Simulation summary

[DFT (r2SCAN)] Ga2 Hf2 In1 (space group P4/mbm), (211) surface plane: workfunction = 4.38 eV
[DFT (r2SCAN)] Ni5O4(AsO4)2 (space group C2/m), (001) surface: surface energy = 1.07 J m⁻²
[r²SCAN+rVV10] NaAlTe2 (space group I-42d): atomic volume = 33.1 Å³/atom
[hybrid DFT (HSE06)] F6 Mg2 Sn1 (space group C2/c): atomic volume = 12.5 Å³/atom
[DFT (r2SCAN)] Hg1 Mg7 O12 Zn4 (space group P3m1), (01-12) surface plane: surface energy = 1.31 J m⁻²
[G0W0 from r²SCAN] BaGeSi3O9 (space group P-6c2): theoretical E_g (G0W0) = 7.35 eV
[RPBE] MnP-type RhSb, (011) surface plane (remark: on (011), next to Rh): RPBE activation energy for H2 dissociation from the gas phase = 0.35 eV, RPBE energy of the H2 dissociation transition state relative to the gas-phase molecule and clean surface = 0.35 eV, E_ads(dissociated H2, adjacent fragments, RPBE) = 0.31 eV
[DFT (r2SCAN)] Mo1 N4 Sc3 (space group P2/c): crystallographic density D_x = 5.46 g/cm3, energy relative to the most stable decomposition products = -7 meV/atom, cohesive energy = 6.39 eV atom⁻¹
[DFT (PBEsol)] ordered V3Ge0.5Si0.5 (space group Pm-3), (111) surface plane: workfunction = 4.04 eV
[DFT (r2SCAN)] Ga4 Hf2 Ti3 (space group P21/c), (10-1) surface plane: surface energy = 2.00 J m⁻²
[r²SCAN+rVV10] Co3Pt7 (space group P4/mmm): total magnetic moment per atom = 0.86 μ_B/atom
[r²SCAN+rVV10] Cd1 Hg2 S2 Te1 (space group Cmc21): crystallographic density D_x = 6.92 g/cm3, energy relative to the most stable decomposition products = 70 meV/atom, cohesive energy = 2.22 eV atom⁻¹
[DFT (PBEsol)] C1 O3 Zr8 (space group C2/m): rigidity modulus = 73 GPa, Young's modulus E = 190 GPa
[r²SCAN+rVV10] Ru2 Sc1 (space group P63/mmc), (11-22) surface plane: surface energy = 2.65 J m⁻²
[DFT (r2SCAN)] FeNi4 (space group I4/m): B_0 = 211 GPa
[r²SCANh] α-NbO2: theoretical E_g (direct) = 1.48 eV, crystallographic density D_x = 5.92 g/cm3, energy relative to the most stable decomposition products = -28 meV/atom [experiment: density = 5.9 g/cm³ (single crystal, 293 K)]
[hybrid DFT (HSE06)] O5 Pb3 Ti1 (space group P21/m): theoretical E_g (direct) = 3.45 eV, theoretical SOC-corrected band gap = 2.73 eV, crystallographic density D_x = 8.15 g/cm3, energy relative to the most stable decomposition products = 10 meV/atom
[r²SCAN+U] O5 P1 V1 Zn1 (space group C2/c): total magnetic moment per atom = 0.00 μ_B/atom
[DFT (r2SCAN)] Co2 Fe2 Ga1 (space group R-3m): B_0 = 172 GPa
[DFT (r2SCAN)] Li1 N1 O3 (space group R-3c), (10-14) surface plane: ionization potential = 7.30 eV
[HSE06+TS (on r²SCAN+rVV10's structures)] BiSnO2Br (space group I4mm), scheme: MBD-FI, parts: layers: exfoliation energy per unit area (HSE06+TS-vdW) = 23.0 meV/Å^2
[r²SCAN+rVV10] Ba1 Ru2 Sb2 (space group I4/mmm), neutral V(Ru) defect: net moment change per monovacancy (ΔM_vac) = 0.00 μ_B
[DFT (r2SCAN)] Cu1 La16 Si11 (space group P-4), (001) surface plane: surface energy = 0.89 J m⁻²
[DFT (r2SCAN)] brannerite-type ZnV2O6 (space group C2/m): B_0 = 61 GPa [experiment: bulk modulus = 129 GPa (monoclinic ambient phase, 300 K, high-pressure synchrotron powder XRD)]